Calculated properties

Pd$_7$Ga (space group #225); GFN1-xTB (tight binding); polycrystalline longitudinal elastic wave velocity v$_l$: 3.902 km/s; transverse elastic wave velocity in the polycrystal: 1.313 km/s; θ$_D$^el: 178.8 K
Pd$_2$P$_4$S$_5$O$_7$ (space group #1); DFT (PBEsol); hole eff. mass (directional harmonic avg.): 2.637 m_0; Voigt–Reuss–Hill shear modulus: 20.79 GPa; VRH Young's modulus: 51.90 GPa; maximum phonon frequency at Γ (simulation cell): 1141 cm-1; isotropic Poisson ratio (VRH): 0.248; polycrystalline longitudinal elastic wave velocity v$_l$: 4.233 km/s
HfSnSe$_2$Te$_2$ (space group #12), (100) in-plane biaxial strain of +2%; rVV10; b-axis lattice constant: 4.009 Å; lattice constant c: 7.455 Å; crystallographic density D$_x$: 6.443 g/cm³; mean nearest-neighbor separation: 2.857 Å; shortest Sn nearest-neighbour distance: 2.959 Å; d$_{max}$ from Sn to its first coordination shell: 3.035 Å
In4SeS5 (space group Cm); r2SCAN+D3(BJ); formation enthalpy: -0.79 eV per atom
Al$_3$B$_3$As$_4$Sb$_2$ (space group #156), (0001) in-plane biaxial strain of +1.5%; r2SCAN+SOC; atomic volume: 20.5 Å3/atom
BaPdF6 (space group Fm-3m); r2SCAN meta-GGA (remark: doubtful); hole eff. mass (directional harmonic avg.): 7.893 m_0
ScAu$_4$Al (space group #216); WC (remark: without LO-TO splitting); ω$_{max}$(Γ): 267 cm-1
Fe$_8$Co$_2$GaSn (space group #139); r2SCAN meta-GGA; formation enthalpy: 0.02 eV per atom
CaIrO3-type magnesium metagermanate; HSE06 hybrid DFT; calculated band gap E$_g$: 4.74 eV; vs lab value: MgGeO3 (Pbca): optical gap = 5.68 eV (polycrystal, 295 K, diffuse reflectance)
Zr$_2$HfN$_3$ (space group #71), cell parameters taken from Zr$_2$NbN$_3$; r2SCAN+D3(BJ); DOS near E$_F$ (about ±0.2 eV): 0.301 states/eV per atom
Ti3RuAl2N2 (space group P3m1); HSE06 hybrid DFT (remark: doubtful: it includes the strain energy of another functional's geometry); formation enthalpy: -0.91 eV per atom
zinc telluride (space group #216), [110], [001] shear strain component = +1.5%; PET-OMat-S+D3(BJ) (machine-learned potential); strain energy per atom: 0.567 meV atom⁻¹; shear stress component: 0.418 GPa
WAg$_5$ (space group #155); HSE06 hybrid DFT (remark: doubtful: it includes the strain energy of another functional's geometry); formation enthalpy: 0.73 eV per atom
BeZnSe$_2$ (space group #115), ε_[001] = -2%, uniaxial; HSE06 hybrid DFT; calculated minimum direct energy gap: 3.562 eV
Hg$_3$S$_2$Se (space group #15); TM (remark: doubtful: it includes the strain energy of another functional's geometry); formation enthalpy: -0.14 eV per atom
Na$_2$CaGeCl$_6$ (space group #146), (0001) in-plane biaxial strain of -1.5%; DFT (PBEsol); static dielectric constant ε$_0$: 11.5